PBE run on rutile (TiO2), +1.5% isotropic strain within the (001) plane finished: volume per atom = 10.9 Å3/atom; vs measured: unstrained TiO2 (P42/mnm): volume = 10.40 Å³/atom (diffraction)
GLLB-SC run on monoclinic TiPtS4 in P2/m (remark: doubtful) finished: effective mass of electrons = 0.69 m0
PBE run on monoclinic HfZrO4 in Pc, +3% isotropic strain within the (001) plane finished: a = 5.321 angstrom, unit cell dimension b = 5.374 angstrom, unit-cell edge length c = 5.245 angstrom, mass density = 7.528 g/cm3, mean distance to the closest neighbouring atom = 2.130 angstrom, smallest first-neighbour distance of zirconium = 2.110 angstrom
LDA run on trigonal SnMoS2Se2 in P3m1 finished: average DOS within approximately ±0.2 eV of the Fermi level = 0.271 states/eV per atom